Calculated properties

Compound & Space group & Case & Method & Net magnetic moment [μB per atom] & experiment \\
\hline
rhombohedral CdMnSe2 & R-3m & - & WC & 0.00 & - \\
monoclinic CrFeSi & P21/m & - & DFT (PBE) & 0.00 & - \\
rhombohedral Ni3SO6 & R3 & - & DFT (PBEsol) & 0.20 & - \\
triclinic K2Mn3Ge5O14 & P-1 & - & r2SCAN meta-GGA & 0.21 & - \\
orthorhombic Fe2AsSb & Amm2 & - & r2SCAN meta-GGA & 0.97 & - \\
rhombohedral CuFe & R-3m & - & DFT (PBEsol) & 1.14 & CuFe (alloy, Fm-3m): saturation moment per atom 1.162 μB (0 K, saturation magnetization) \\
CrV4TaO12 & Cmmm & - & r2SCAN meta-GGA & 0.39 & - \\
NdGeSi & Imma & -1.5% biaxial strain in the (001) plane & DFT (PBE) & 1.15 & - \\